DFT results

PdNiGe (space group P3m1), (0001) biaxial strain, ε = +1.6%
functional: PBEsol
remark: doubtful: it relaxed to a cell whose proportions differ from the given one's by over 8%
V/N: 13.3 Å3/atom

GeTiO4 (space group P312)
functional: r2SCAN
formation energy: -2.48 eV atom⁻¹

GaScBN3 (space group Amm2)
functional: HSE06
theoretical lowest direct bandgap: 2.303 eV

PbTiO3 (space group P4mm), +1.2% biaxial strain in the (100) plane
functional: LDA
theoretical lowest direct bandgap: 1.892 eV

RuAg2 (space group Fm-3m)
functional: PBEsol
remark: doubtful
DOS within ~0.2 eV of EF: 0.600 states/eV per atom
Fermi-surface average of vF: 2.345 10⁵ m/s
DOS spin polarization near EF: -57.92 %

ordered Si0.5Ge2.5N4 (space group Cc)
functional: PBEsol
remark: doubtful
formation energy: -0.33 eV atom⁻¹

ZnSn2PbO4 (space group I4mm)
functional: PBE
formation energy: -1.25 eV atom⁻¹

PdPtSbPb (space group P3m1)
functional: PET-OMAD-S (machine-learned potential)
B0: 110 GPa

KRbInNaCl6 (space group F-43m)
functional: r2SCANh
theoretical lowest direct bandgap: 4.613 eV

tetragonal BaTiO3 (space group P4mm), at 4 gigapascals
functional: PET-MAD-S 1.6 (machine-learned potential)
V/N: 12.5 Å3/atom
experiment: BaTiO3 (P4mm) at ambient pressure: volume 12.81 Å³/atom (298 K, diffraction)

4H-SiC (space group P63mc)
functional: TPSS
harmonic mean of the directional hole effective masses: 0.631 m₀
experiment: hole mass 1 m_e (4H, 300 K)

Pb3SnTi2O9 (space group Cm), uniaxial strain ε = -0.5% along [010]
functional: r2SCAN+SOC
remark: doubtful: the cell isn't fully relaxed
V/N: 13.1 Å3/atom

zinc-blende AlN
functional: GW (G₀W₀@LDA)
theoretical lowest direct bandgap: 5.622 eV
experiment: AlN (F-43m): smallest direct gap 5.93 eV (film, spectroscopic ellipsometry)

Pb8S2Se3Te3 (space group Pmm2), +2% uniaxial strain along [001], other dimensions held
functional: PBE
mean distance to the closest neighbouring atom: 2.968 Å
minimum first-shell coordination distance d_min of Te: 3.095 Å
largest Te–ligand distance in the first coordination shell: 3.636 Å

WSeTe, 2D slab
functional: HSEsol
theoretical band gap Eg: 1.83 eV

Heusler VFe2Al
functional: SevenNet-0 (machine-learned potential)
lowest Γ-point phonon frequency excluding acoustic modes (imaginary reported as negative): 124.0 1/cm

RuPt (space group R-3m)
functional: AM05
V/N: 14.1 Å3/atom

NaPbI3 (space group Pm-3m)
functional: PBEsol
formation energy: -0.86 eV atom⁻¹

Sc2TiSiO7 (space group Cm)
functional: PBEsol
theoretical band gap Eg: 3.95 eV

TiMo (space group Cmmm), +1% [010] uniaxial strain, lateral dimensions fixed
functional: EAM (force field)
remark: doubtful: it relaxed to a cell whose proportions differ from the given one's by over 8%; without LO-TO splitting
highest Γ-point phonon frequency: 290 1/cm

β-Si3N4, uniaxial strain ε = +2.25% along [0001]
functional: non-SCC DFTB (tight binding)
lowest Γ-point phonon frequency excluding acoustic modes (imaginary reported as negative): 132.5 1/cm

ordered HgSe0.5Te0.5 (space group P3m1)
functional: PET-OMat-S (machine-learned potential)
C44: 11.55 GPa
ν_VRH: 0.336
speed of sound (longitudinal, polycrystalline): 2.669 km s⁻¹
aggregate shear-wave velocity VS: 1.327 km s⁻¹
ΘD (elastic): 137.0 K

1T-SnS2, applied [11-20]–[0001] shear of +2.25%
functional: MACE-MPA-0+D3(BJ) (machine-learned potential)
remark: without LO-TO splitting
highest Γ-point phonon frequency: 320 1/cm
experiment: unstrained SnS2 (P-3m1): highest zone-centre phonon 339 cm⁻¹ (single crystal, room-temperature far-infrared reflectivity)

MgGeO3 (space group P4mm)
functional: PBE+D3(BJ)
volumetric mass density: 4.215 g/cm³
mean distance to the closest neighbouring atom: 1.866 Å
unit cell dimension a: 3.494 Å
c-axis lattice parameter: 4.676 Å
mean Ge-site bond distance (CN = 5): 1.854 Å
experiment: MgGeO3 (ilmenite, R-3): density 4.97 g/cm³

ordered ZnSn0.5Ge0.5O3 (space group R3), (0001) biaxial strain, ε = +3%
functional: r2SCAN
theoretical lowest direct bandgap: 1.909 eV

ordered Hf0.5Zr0.5S2, 2D slab, uniaxially strained by +0.8% along a shortest lattice vector
functional: PBEsol
remark: without LO-TO splitting
highest Γ-point phonon frequency: 332 1/cm

ordered GeS0.25Se0.25Te0.5, 2D slab
functional: HSE06@PBE
ionization potential (IP): 4.34 eV

ordered Sr0.5Ca0.5TiO3 (space group I-42m)
functional: BLYP
theoretical band gap Eg: 2.27 eV

rock-salt SnS
functional: LDA (VWN)
remark: doubtful: it includes the strain energy of another functional's geometry
ΔE (vs. Pnma phase): 25.58 meV atom⁻¹

Sb (space group P63/mmc)
functional: PBE+D3(BJ)
V/N: 26.0 Å3/atom
experiment: volume 25.11 Å³/atom (diffraction)

CaF2-type CoSi2
functional: r2SCAN
lowest Γ-point phonon frequency excluding acoustic modes (imaginary reported as negative): 339.2 1/cm

MnHgTe2 (space group P-4m2)
functional: PBEsol
remark: not the ground state
net magnetization: 1.23 μB/atom